We ran r2SCAN+D3(BJ) on AsGa$_4$In$_3$P$_6$ [R3m, no. 160] ((0001) biaxial strain, ε = +3%) and found that its calculated smallest direct gap is 0.806 eV.

We ran PET-OMat-S (machine-learned potential) on BeCd$_3$S$_2$Te$_2$ [R3m, no. 160] and found that its bulk modulus is 46 GPa.

We ran r2SCAN meta-GGA on ordered Rb$_{0.5}$Cs$_{0.5}$IO$_3$ [Pm, no. 6] (remark: without LO-TO splitting) and found that its top optical phonon is 798 cm⁻¹.

We ran r2SCAN meta-GGA on CoPS [Pmn2$_1$, no. 31] (remark: without LO-TO splitting) and found that its top optical phonon is 470 cm⁻¹.

We ran r2SCAN meta-GGA on FH$_4$K$_5$ [C2/m, no. 12] and found that its calculated band gap is 4.24 eV.

We ran PBEsol+D3 on CsRbPb2Cl6 [Pmn21] and found that its hole mass (harmonic mean over directions) is 1.737 m_e.

When Al$_5$Cu$_4$Ir [P4/m, no. 83] is calculated with DFT (PBEsol), the elastic constant C33 is 208.4 GPa, the elastic constant C44 is 104.8 GPa, the Poisson's ratio (Hill average) is 0.322, the longitudinal speed of sound in a polycrystal is 5.617 km/s, the transverse speed of sound in a polycrystal is 2.879 km/s and the elastic Debye temperature is 408.7 K.

We ran DFT-LDA on Cs$_2$N$_2$Te [R$\bar{3}$m, no. 166] and found that its calculated band gap is 1.10 eV.

We ran mBEEF on Rb5K3S4 [Pm] and found that its hole mass (harmonic mean over directions) is 2.252 m_e.

When β-MoSi$_2$ [P6$_2$22, no. 180] is calculated with r2SCAN meta-GGA, the volume is 13.3 Å³ per atom. When MoSi2 (I4/mmm) is measured, the volume is 13.42 Å³/atom (diffraction).

When Ag$_3$SrZn$_2$ [P6/mmm, no. 191] is calculated with MACE-MPA-0 (machine-learned potential) (remark: without LO-TO splitting), the top optical phonon is 161 cm⁻¹.

When TiTaVRh [F-43m] is calculated with PET-OMAD-S (machine-learned potential), the longitudinal speed of sound in a polycrystal is 4.949 km/s, the transverse speed of sound in a polycrystal is 2.323 km/s and the elastic Debye temperature is 316.7 K.

We ran HSE06 hybrid DFT on CsMgN$_3$O$_6$ [R3, no. 146] and found that its energy of formation is -0.84 eV per atom.

We ran DFT (PBEsol) on ordered In$_{0.25}$Ga$_{0.75}$As [Pmm2, no. 25] (remark: without LO-TO splitting) and found that its top optical phonon is 260 cm⁻¹.

When ClHORb$_2$ [P2$_1$/m, no. 11] is calculated with r2SCAN meta-GGA, the density is 3.068 g/cm³, the mean distance to the nearest neighbour is 2.114 Å, the lattice constant a is 6.633 Å, the lattice constant b is 4.448 Å, the lattice constant c is 8.603 Å and the β of the conventional cell is 107.7 °.

We ran HSE06 hybrid DFT on Na2LiAg3C6 [R32] (+1.5% uniaxial strain along [11-20]) and found that its calculated smallest direct gap is 3.487 eV.

When BiLu$_2$O$_8$Sb [C2, no. 5] is calculated with r2SCAN meta-GGA, the mean electron mass is 0.39 electron masses.

When BrF$_2$K$_3$ [Immm, no. 71] is calculated with DD-r2SCANH, the calculated band gap is 8.45 eV.

When CoPt$_3$ [Pm$\bar{3}$m, no. 221] (biaxially strained by +3% in the (001) plane, cell otherwise fixed) is calculated with MEAM (force field) (remark: without LO-TO splitting), the top optical phonon is 180 cm⁻¹.

When AlGaO$_3$ [Pmn2$_1$, no. 31] is calculated with SevenNet-0 (machine-learned potential), the volume is 14.6 Å³ per atom.

We ran HSE06 hybrid DFT on As$_2$BaRh$_2$ [I4/mmm, no. 139] (at the lattice parameters of BaRh$_2$P$_2$) and found that its calculated band gap is 0.00 eV.

When STeTl [P1, no. 1] ((001) biaxial strain, ε = +1.5%) is calculated with r2SCAN meta-GGA (remark: doubtful), the static permittivity is 22.9.

We ran HSE06 hybrid DFT on AuCa$_2$ [Cmce, no. 64] (uniaxial [100] strain of +0.5%) (remark: without LO-TO splitting) and found that its top optical phonon is 174 cm⁻¹.

We ran DFT (PBEsol) on ordered Cd$_{0.5}$Hg$_{0.5}$Te [I$\bar{4}$2d, no. 122] and found that its volume is 34.4 Å³ per atom.